[DD-r2SCANH] CsInSe2 (space group I-4m2): calculated band gap = 2.47 eV [measured: CsInSe2 (phase not stated): band gap = 2.81 eV]
[r²SCAN] CuInBi (space group P63mc) (remark: without LO-TO splitting): highest Γ-point phonon frequency = 151 1/cm
[RS-DDH] ZnGeO3 ilmenite, +1.5% biaxial strain parallel to (11-20): calculated smallest direct gap = 5.082 eV
[DFT-LDA] PbZn3Se4 (space group R3m): V/N = 24.8 Å³/atom
[HSE06+D3(BJ)] V2O5 (space group P-1), +2% uniaxial strain along [100] (remark: without LO-TO splitting): highest Γ-point phonon frequency = 1107 1/cm [measured: unstrained V2O5 (layered V2O5 (PDF 41-1426), Pmmn): highest zone-centre phonon = 996 cm⁻¹ (powder, operando Raman spectroscopy)]
[GGA-PBEsol] TiPtGe (space group P-62m): heat of formation = -0.81 eV/atom
[PET-OMat-S (machine-learned potential)] Ag2CdSiS4 (space group I-42m): V/N = 22.8 Å³/atom
[SevenNet-0 (machine-learned potential)] In5Ga2N5As2 (space group R3m), at a pressure of 3 GPa (remark: without LO-TO splitting): highest Γ-point phonon frequency = 543 1/cm
[HSE] Cu3O (space group P-31m) (remark: doubtful): calculated smallest direct gap = 0.862 eV
[r²SCAN] Mg3ZnS4 (space group Cmmm): D_calc = 3.217 g cm⁻³, avg. NN distance rNN = 2.570 Å, lattice parameter along the a axis = 7.292 Å, b-axis length = 10.34 Å, lattice parameter c = 3.650 Å, average of the 6 shortest interatomic distances from the Zn site = 2.560 Å
[r2SCAN+SOC] Hf2VRh9 (space group P-3m1): heat of formation = -0.65 eV/atom
[r²SCAN] In4As3Bi (space group P-43m): D_calc = 6.013 g cm⁻³, avg. NN distance rNN = 2.698 Å, lattice parameter along the a axis = 6.271 Å, average of the 4 shortest interatomic distances from the In site = 2.717 Å
[vdW-DF2] Mg2HgZnTe3S (space group Cm): maximum zone-centre vibrational frequency of the computational cell = 308.6 1/cm, energy of mixing ΔE_mix (reference states: Mg2HgZnS4 and Mg2HgZnTe4, both in space group I-42m) = 17.27 meV atom⁻¹
[GGA-PBEsol] CrAu2Pd (space group P4/mmm): elastic modulus C12 = 138.6 GPa, elastic modulus C13 = 151.2 GPa, elastic modulus C33 = 212.6 GPa, elastic modulus C44 = 84.78 GPa, maximum local spin moment = 3.588 μ_B, νH = 0.356
[GGA-PBEsol] Rb2AsOF5 (space group I4mm), +1% biaxial strain in the (110) plane, other dimensions held: E(ε) − E(0) = 0.424 meV atom⁻¹, mean in-plane stress σ∥ (positive = tensile) = 0.378 GPa
[r²SCAN] Sr2Si2AsP3 (space group C2): total (electronic + ionic) dielectric constant = 15.8
[DFT-LDA] HfTiN2S (space group I4mm), -0.5% biaxial strain in the (001) plane: E(ε) − E(0) = 0.631 meV atom⁻¹, mean in-plane stress σ∥ (positive = tensile) = -1.127 GPa
[GGA-PBEsol] NaSr2NSe (space group P4/mmm): elastic modulus C44 = 25.67 GPa, νH = 0.207, polycrystalline longitudinal elastic wave velocity vl = 4.773 km s⁻¹, transverse wave speed cT in a polycrystalline solid = 2.901 km s⁻¹, Debye temperature derived from elastic moduli = 332.7 K
[r²SCAN] HgBe3S2Se2 (space group Pmm2), +0.8% biaxial strain parallel to (001): lowest optical phonon frequency at Γ (imaginary shown as negative) = 30.30 1/cm, mean electronic dielectric constant ε∞ = 6.260, long-wavelength refractive index n∞ averaged over polarisation directions = 2.502
[HISS] Ga2NAs (space group P3m1): density of states N(E) averaged over approximately EF ± 0.2 eV = 0.067 states/eV per atom
[r2SCAN+D3(BJ)] VPt2S6 (space group C2/m), cell parameters taken from SnPt2S6: avg. NN distance rNN = 2.405 Å, average of the 6 shortest interatomic distances from the V site = 2.426 Å
[SevenNet-l3i5 (machine-learned potential)] V4GeTe8 (space group F-43m): V/N = 26.9 Å³/atom
[WC] MgZr3Au2NiAl2 (space group Amm2), cell parameters taken from MgZr3Ir2NiAl2: density of states N(E) averaged over approximately EF ± 0.2 eV = 0.550 states/eV per atom
[HSE06+D3] S (space group Cmcm): lowest optical phonon frequency at Γ (imaginary shown as negative) = -79.60 1/cm